Calculated properties

compound	space group	system	theory	remark	result	experimental value
CdHgO2	R-3m	-	PET-OMAD-S+D3(BJ) (machine-learned potential)	-	cell volume per atom 15.8 Å³ per atom	CdHgO2 (C2/m): volume 15.04 Å³/atom (diffraction)
Mg4ZnS4Te	Imm2	-	PET-MAD-S 1.6 (machine-learned potential)	-	cell volume per atom 23.9 Å³ per atom	-
Mg₃N₆TiZr₂	C2/m	-	GGA-PBEsol	-	ΔE_f -1.46 eV/atom	-
FeLa₂MnO₆	R3̄	-	GGA-PBEsol	-	net magnetization 0.70 μ_B/atom	-
La2Ir	P-3m1	-	HSE	-	cell volume per atom 35.9 Å³ per atom	-
Ti2PS2	C2/m	-	HISS	-	density of states N(E) averaged over approximately E_F ± 0.4 eV 0.302 states/eV per atom	-
LuAuGe	P63mc	+1% uniaxial strain along [1-100]	r²SCAN	-	E(ε) − E(0) 0.708 meV atom⁻¹; uniaxial normal stress (compression negative) 1.118 GPa	-
stannite-type CZSiS	-	-	HISS	-	theoretical minimum direct band gap 3.122 eV	Cu2ZnSiS4 (wurtz-stannite, Pmn21): smallest direct gap 3.32 eV (300 K)
BeSe	P42/mnm	-2% uniaxial strain along [001]	r²SCAN	without LO-TO splitting	highest-frequency Γ mode without LO–TO splitting 578 cm^-1	BeSe (F-43m): highest zone-centre phonon 501 cm⁻¹ (film, Raman scattering)
HgRb₂Se₂	I4/mmm	-	GGA-PBEsol	-	theoretical minimum direct band gap 1.682 eV	-
InAu2Sb	R-3m	+2.4% uniaxial strain along [1-100], other dimensions held	HSE	-	density of states N(E) averaged over approximately E_F ± 0.2 eV 0.395 states/eV per atom; mean magnitude of the group velocity on the Fermi surface 12.00 10⁵ m/s; E(ε) − E(0) 3.975 meV atom⁻¹; uniaxial normal stress (compression negative) 2.359 GPa	-
S₂Se₄Zr₃	R3	-2% uniaxial strain along [0001]	DD-RSH-CAM	-	theoretical minimum direct band gap 1.903 eV	-
ordered In₀.₄Al₀.₆Sb₀.₈As₀.₂	R3m	-	PET-OMAD-S (machine-learned potential)	-	minimum optical phonon frequency ω_min at the Γ point (imaginary modes negative) 27.57 cm^-1	-
ErMoO₆Ra₂	Fm3̄m	-	r²SCAN	doubtful: the cell isn't fully relaxed	cell volume per atom 15.1 Å³ per atom	-
Ga₂InN₃	Imm2	at 2.5 GPa	PET-OMAD-S (machine-learned potential)	-	cell volume per atom 12.5 Å³ per atom	-
ordered Mo₀.₅W₀.₅Ge₂	Cmmm	at 6 GPa	PET-OMat-S (machine-learned potential)	without LO-TO splitting	highest-frequency Γ mode without LO–TO splitting 263 cm^-1	-